First-principles data

W3ZrS4Se4 (space group #187), biaxial ε_∥ = +2.4%, (0001) plane by GFN1-xTB (tight binding) (remark: doubtful: it relaxed to a cell whose proportions differ from the given one's by over 8%) -> calculated E_g 0.2 eV
MgGeO2 (space group P3m1) by HSE06@PBE -> calculated E_g 1.7 eV
Sc4AlN5 (space group #71), biaxial ε_∥ = +1.5%, (001) plane by WC -> elastic strain energy 7.340 meV per atom, half-trace of the in-plane stress tensor (compression negative) 7.149 GPa
tetragonal CuMnAs by PBE -> net magnetic moment μ 0.0 Bohr magnetons per atom
Ge7C (space group #156) by PBEsol -> density of states within about 0.4 eV of the Fermi energy 0.125 states/eV per atom
Cd5ZnS6 (space group #146), biaxial ε_∥ = -3%, (0001) plane by PBEsol -> electron band mass 0.13 m₀
full-Heusler Co2FeAl, with the lattice vectors of Co2FeSi by WC -> ⟨v_F⟩ 5.965 10⁵ m/s, max. atomic spin moment m_s 2.664 μB; vs observed: CoFe0.5Al0.5 (Pm-3m): ordered moment = 2.68 μB (film, 10 nm, for Fe, 300 K, XMCD sum rules)
RbMnBO3 (space group P213) by PBE+U -> net magnetic moment μ 0.0 Bohr magnetons per atom
IrPtSi2 (space group #31) by PET-OMAD-S (machine-learned potential) -> atomic volume 14 Å^3/atom
PtPd3Si4 (space group P4mm) by PET-OMat-S (machine-learned potential) (remark: without LO-TO splitting) -> highest phonon wavenumber at q = 0 (without LO–TO splitting) 377 cm^-1
CdHgS2 (space group P-4m2) by PBE+D3(BJ) -> C33 66.75 GPa, C44 22.55 GPa, ν_H 0.383, longitudinal sound speed in the polycrystalline material 3.560 km/s, polycrystalline transverse sound velocity 1.549 km/s, elastic Debye temperature θ_D 176.5 K
ilmenite (TiFeO3) by r²SCAN -> density of states within about 0.2 eV of the Fermi energy 0.192 states/eV per atom, spin polarization near the Fermi level -100 %, max. atomic spin moment m_s 3.712 μB; vs observed: ordered moment = 4 μB (for Fe, approximate, neutron diffraction)
SrBaHf2O6 (space group #123) by PBE (remark: doubtful) -> calculated E_g 3.6 eV
Ag2TaNbO6 (space group #148), uniaxial [0001] strain of +2% by mBJ (remark: doubtful) -> harmonic average of the effective mass of holes over crystal directions 1.872 m₀
WMo3Te8 (space group #25), uniaxial [001] strain of -1% by rev-vdW-DF2 -> calculated E_g 0.7 eV
Ga4AsSb3 (space group #42), Amm2 chemical order, 50% hetero-pairs by MACE-MPA-0 (machine-learned potential) -> total energy with respect to the Pmm2-ordered phase -2.326 meV per atom
breithauptite (NiSb) (space group P63/mmc), -1.5% biaxial strain in the (0001) plane by PBE -> strain along the (0001) plane normal 1.293 %
GeZr2SiO8 (space group #44) by r²SCAN -> atomic volume 11 Å^3/atom
CsCl-type RbI, biaxial ε_∥ = -1%, (001) plane by PBEsol -> elastic strain energy 1.105 meV per atom, half-trace of the in-plane stress tensor (compression negative) -0.352 GPa
TiMo (space group #221) by LDA -> density of states within about 0.2 eV of the Fermi energy 1.741 states/eV per atom, ⟨v_F⟩ 4.225 10⁵ m/s
InGaPAs (space group #6) by MACE-MPA-0 (machine-learned potential) -> ΔH_f -0.3 eV per atom
Fe3Co2 (space group #139), biaxial ε_∥ = +1.5%, (001) plane by MEAM (force field) -> atomic volume 12 Å^3/atom
anatase HfO2 (space group I41/amd) by HSE06 -> calculated E_g 6.1 eV; vs observed: HfO2 (monoclinic, P21/c): band gap = 5.7 eV
GaNi3 (space group Pm-3m) by AM05 -> calculated E_g 0.0 eV; vs observed: band gap = 0 eV (Cu3Au type, a metal, no gap)
SrFeTaO5 (space group #15) by PBE+U -> length of lattice vector a 7.090 Å, lattice constant b 9.391 Å, lattice parameter c 7.623 Å, cell angle beta (conventional cell) 114.7 deg
GeSiCSn (space group #8), biaxial ε_∥ = -0.75%, (001) plane by r²SCAN -> density of states within about 0.2 eV of the Fermi energy 0.265 states/eV per atom, elastic strain energy 1.051 meV per atom, half-trace of the in-plane stress tensor (compression negative) -1.059 GPa
Na2Be3S4 (space group #187) by PBEsol (remark: doubtful) -> harmonic average of the effective mass of holes over crystal directions 0.717 m₀
BaTiCO (space group #156) by PBEsol -> atomic volume 18 Å^3/atom
beta-PbF2, CaF2-type starting structure by PBEsol -> relative permittivity ε_r (electronic contribution, averaged over directions) 3.387, mean long-wavelength refractive index 1.840, extraordinary minus ordinary refractive index 0.000; vs observed: electronic permittivity = 2.9 (fluorite, approximate value), refractive index = 1.73 (cubic, at 2000 nm)
rhombohedral FeF3 (space group R-3c) by rSCAN -> calculated minimum direct energy gap 3.538 eV
InY2AlN4 (space group #115) by PBEsol (remark: without LO-TO splitting) -> highest phonon wavenumber at q = 0 (without LO–TO splitting) 642 cm^-1
HgGaAl4Se8 (space group #216) by LDA -> density of states within about 0.4 eV of the Fermi energy 0.141 states/eV per atom